Simulation summary

Calculations on In₂AuCa in Cmcm with r²SCAN yield a volume of 24 Å³/atom. Experimentally, In2AuCa (Cmcm) has a volume of 23.29 Å³/atom (diffraction).
With r²SCAN, we obtain for TcTi₂H₂ in I4/mmm a minimum over directions of the r2SCAN phonon-limited resistivity ρ at room temperature of 14.11 uOhm cm, a ratio of the largest to the smallest principal resistivity calculated with r2SCAN of 1.1, a phonon-limited resistivity at 77 K from the Ziman formula (r2SCAN) of 1.50 uOhm cm, a r2SCAN phonon-limited TCR at room temperature of 0.413 % per K, a Drude relaxation time at room temperature (r2SCAN) of 16.8 fs and a r2SCAN plasma frequency of 4.41 eV.
Calculations on TlInB₂O₆ in R-3 (temperature: 300, carriers: electrons, doping: 19) with r²SCAN yield a clamped-ion permittivity ε∞ used for AMSET transport calculations of 3.9, a total (electronic + ionic) dielectric constant passed to AMSET of 11.4, an effective polar phonon energy of 43 meV and a longitudinal modulus CL as entered in AMSET of 237 GPa.
Calculations on Pb₂K₂O₃ in I2₁3 with HSE06 with spin-orbit coupling yield a fraction of the CBM spin texture along a single axis (HSE06) of 33 %, a CBM spin splitting (HSE06) of 88 meV, an Eg (HSE06+SOC) of 1.75 eV, a HSE06 VB-edge uniaxial spin fraction of 33 %, a VB-edge spin splitting Δv from HSE06 of 1 meV and a Rashba parameter at the conduction band minimum (HSE06) of 0.99 eV Å.
With r²SCAN, we obtain for Al₃Hf₂ in Fdd2 a theoretical density of 8.10 g/cc, a signed distance to the hull of all other phases (positive above) of 20 meV/atom, a cohesive energy of 5.18 eV/atom and a D(EF) of 0.45 per eV per atom. Experiment gives it a density of 8.036 g/cm³ (X-ray).
With r²SCAN, we obtain for NaLiNb2N4 in R-3m a magnetic moment of 0.0 μ_B/atom.
With r²SCAN, we obtain for CuMg₂Sr₂P₃ in P6₃/mmc a m*_DOS,e of 1.689 m_e, an electron effective mass in the lightest direction of 0.37 m_e, a largest principal value of the conduction-band effective mass tensor of 1.91 m_e, a splitting between the lowest and next conduction bands at the conduction band minimum of 0.06 eV, a density of states effective mass of holes mdh of 1.233 m_e and a lowest hole effective mass in any crystal direction of 0.303 m_e.
With r²SCAN, we obtain for Nb₂HgO₆ in C2/m a highest zone-centre vibrational wavenumber excluding the longitudinal-optical (LO) shift of 869 cm-1, a Raman scattering efficiency of the strongest peak in the 120–400 cm⁻¹ range of 488.5 10⁻⁹ per cm and steradian, a combined scattering efficiency of all Raman peaks from 120 to 400 cm⁻¹ (longitudinal optical phonons omitted) of 1768.9 10⁻⁹ per cm and steradian and an area fraction of the most intense Raman band in the 120–400 cm⁻¹ range among all bands above 50 cm⁻¹ (excluding longitudinal modes) of 13 %.
With r²SCAN, we obtain for LuBeF5 in Pnma (remark: without LO-TO splitting) a highest optical phonon frequency at Γ of 950 cm-1.
Calculations on wolframite-type TaScO₄ in P2/c with HSE yield a calculated E_gap of 5.8 eV.
With r²SCAN, we obtain for Ba₂MgB₂O₆ in R-3m a calculated E_gap of 5.6 eV.
Calculations on Heusler MgNi2In in Fm-3m with r²SCAN yield a r2SCAN resistivity of a square wire of width 8 nm at room temperature of 16.4 uOhm cm.
Calculations on Bi₃SbTe₂Se₄ in R3m with r²SCAN+rVV10 yield a theoretical density of 7.21 g/cc, a signed distance to the hull of all other phases (positive above) of 47 meV/atom and a cohesive energy of 2.93 eV/atom.
With GGA-PBE, we obtain for VMnSe in F-43m a magnetic moment of 0.0 μ_B/atom.
Calculations on Al₃Li₂O₄N in R-3m with r²SCAN yield an attenuation length at a wavelength of 30.4 nm from time-dependent DFT of 24.0 nm, an attenuation length at a wavelength of 58.4 nm from time-dependent DFT of 4.9 nm, a 30.4 nm reflectivity calculated with time-dependent DFT of 1.03 % and a 58.4 nm reflectivity calculated with time-dependent DFT of 36.4 %.
With r²SCAN+rVV10, we obtain for MgCs₄P₂ in R-3m a volume of 45 Å³/atom.
With GGA-PBEsol, we obtain for AcOBr in P4/nmm a static k value of 14.
With r²SCAN, we obtain for SnNaP in P6₃mc a theoretical density of 3.75 g/cc and a signed distance to the hull of all other phases (positive above) of -44 meV/atom.
With r²SCAN, we obtain for Nb₃As₂Se₅ in P4₂/mnm a volume of 19 Å³/atom.
With DFT-LDA, we obtain for Lu2Cd3Sn3 in R-3m a formation energy of -0.4 eV/atom.
With r²SCAN+U, we obtain for MoFeLi₃O₅ in P-1 a volume of 9 Å³/atom.
With GGA-PBE, we obtain for Ag₂LiHS₂ in R3m a formation energy of -0.3 eV/atom.
With r²SCAN, we obtain for BeRh₆MgP₃ in P-6m2 a volume of 13 Å³/atom.
With DD-r²SCANH with spin-orbit coupling, we obtain for Janus SnSeS a calculated E_gap of 1.7 eV. In experiments on SnSeS (alloy, P-3m1), the band gap is 1.59 eV (nanostructure, diffuse reflectance).
Calculations on Sn₂Rb₂O₃ in R-3m with HSE yield a calculated minimum vertical gap between the valence and conduction bands of 1.66 eV.
With r²SCAN, we obtain for SrBe3O4 in R3 a formation energy of -2.9 eV/atom.
With GGA-PBEsol, we obtain for Ba₂BiO₆As in Cmc2₁ a theoretical density of 5.88 g/cc.
With HSE, we obtain for CsBi(SO4)2 in P321 a calculated minimum vertical gap between the valence and conduction bands of 5.93 eV.
With vdW-DF3-opt2, we obtain for PbGe₄S₅ in P3m1 a theoretical density of 5.02 g/cc and a signed distance to the hull of all other phases (positive above) of 67 meV/atom.
With GGA-PBEsol, we obtain for GaLaSi in I4₁md a ρ(300 K) for 8 nm × 8 nm wire of 106.2 uOhm cm.
Calculations on YBiTe3 in R3m with optB86b-vdW yield a theoretical density of 6.63 g/cc and a signed distance to the hull of all other phases (positive above) of 18 meV/atom. In experiments on YBiTe3 (Bi2Te2S type, R-3m), the density is 6.78 g/cm³ (directly measured density).
With r²SCAN, we obtain for Al₂IrLi₃ in P-3m1 a volume of 15 Å³/atom.